MACE-MPA-0 (machine-learned potential) gives Ta4NbC4 (space group I4/m) an E_form of -0.66 eV/atom.

AM05 predicts that InGa3AsSb3 (space group Amm2) has an E_form of -0.16 eV/atom.

optB88-vdW predicts that Pd2CuSn (space group P4/mmm) has an E_form of -0.35 eV/atom.

RPA@r2SCAN gives the Ni-Ag-Pd-Sn compound NiAgPd2Sn2 (space group P3m1) (remark: doubtful: it includes the strain energy of another functional's geometry) an E_form of -0.36 eV/atom.

PET-OMat-S (machine-learned potential) predicts that CuAuAgSn2 (space group P3m1) has an E_form of 0.05 eV/atom.

MACE-MPA-0 (machine-learned potential) gives the Fe-Rh-Pt compound Fe3RhPt2 (space group P3m1) an E_form of 0.02 eV/atom.

SCAN+rVV10 predicts that hexachlorobenzene (C6Cl6) (remark: doubtful: it includes the strain energy of another functional's geometry) has an E_form of -0.16 eV/atom. Experimentally, it has a formation enthalpy of -127.6 kJ/mol, or -0.1102 eV/atom (298 K, quoted from CRC Handbook).

SevenNet-l3i5 (machine-learned potential) gives SnGeTe2 (space group P4/mmm) an E_form of -0.17 eV/atom.